Simulation summary

Compound	Symmetry	Theory	Result	lab value
Li₄CdSb₂	R3m	r2SCAN+rVV10	ΔHf -0.61 eV per atom	-
RbN4Br	I4/mmm	the Bethe-Salpeter equation (on r2SCAN's bands)	BSE binding energy of the lowest singlet exciton 1.506 eV; energy of the first bright exciton relative to the lowest singlet exciton 0.000 meV; total oscillator strength per unit volume of the lowest-energy bright exciton 1.16 per nm³; f_osc (first bright exciton, optimal polarization) 3.5 per nm³	-
La₃Ge	Cmcm	r2SCAN	calculated band gap 0.00 eV	-
Th₃NiGa₂Al₃	P6̄2m	r2SCAN	net magnetization 0.00 μB/atom	-
MnSbO₄	Cmmm	r2SCAN+rVV10	net magnetization 0.00 μB/atom	-
CuTeSe	Pmn2₁	PBEsol with the coupling to phonons	electronic specific heat coefficient γ 5.35 mJ/(mol K²)	-
B3 calcium oxide	-	r2SCAN+rVV10	calculated direct band gap 4.33 eV	CaO (Fm-3m): smallest direct gap 7.08 eV (assigned to Γ though others put the least direct gap at X, at an unstated temperature)
BaTaS₃	P6₃/mmc	r2SCAN, for the best-conducting or the mean polarisation	lowest plasmon resonance energy (max-conductivity or avg. polarization) 1.45 eV	-
Mg₃NiPt₂Sn₃	Imm2	r2SCAN	ΔHf -0.57 eV per atom	-
Cs₂HgI₄ (cesium tetraiodomercurate)	P2₁/m	r2SCAN	density 4.58 g/cm³; decomposition energy (negative if stable) -7 meV per atom; cohesion energy 2.19 eV per atom	-
Be₂Os(CN)₆	Immm	r2SCAN	high-frequency relative permittivity 2.72	-
Th₂Ge	I4/mcm	isotropic Eliashberg theory in r2SCAN	r2SCAN superconducting transition temperature from isotropic Eliashberg theory 0.0 K	-